Simulation summary

| Formula | Symmetry | System | experiment | Functional | Theoretical min. direct gap [eV] |
|---|---|---|---|---|---|
| K6TaNbSe8 | R3 | - | - | HSE06@PBE | 2.928 |
| Rb2TaNbO6 | Fm-3m | constrained to the K2TaNbO6 lattice | - | GGA-PBEsol | 1.750 |
| InGaMgO4 | R3m | +3.6% [1-100]/[0001] shear strain | - | PBE+SOC | 2.521 |
| BaNCOCl | P21/m | - | - | mBJ | 6.877 |
| ZrSSe | - | sheet, on the lattice of PtSSe | - | GGA-PBE | 1.208 |
| CuAu-ordered GaAlAs2 | P-4m2 | +1.5% strain applied along the [100] axis | - | HSE06@PBE | 1.856 |
| MgS | P63mc | -3% biaxial strain in the (0001) plane | - | HSE06@PBE | 4.528 |
| 2H-WSe2 | P63/mmc | +3% shear strain between [1-100] and [0001] | unstrained WSe2 (P63/mmc): smallest direct gap 1.62 eV (spectroscopic ellipsometry) | GW (G0W0@PBE) | 2.026 |
| InBN2 | P3m1 | - | - | HSE | 1.903 |
| CsBiZr2O6 | P4/mmm | - | - | rSCAN | 3.085 |
| K4GaTaCl12 | R-3m | constrained to the K4InTaCl12 lattice | - | HSE | 2.704 |
| Cd4SSe2Te | Pmm2 | +1% strain applied along the [010] axis | - | HSE | 1.150 |
| NaBeAs | F-43m | - | - | GW (G0W0@PBEsol) | 2.597 |
| calcium dihydride | Fm-3m | under 3 GPa pressure | - | TASK | 4.359 |
| SnGe2C3 | Imm2 | constrained to the SnSi2C3 lattice | - | PBE0 | 3.136 |
| gamma-GaSe | R3m | +2% biaxial strain in the (0001) plane | unstrained GaSe (R3m): band gap 2.0 eV | PBE+D3(BJ) | 0.329 |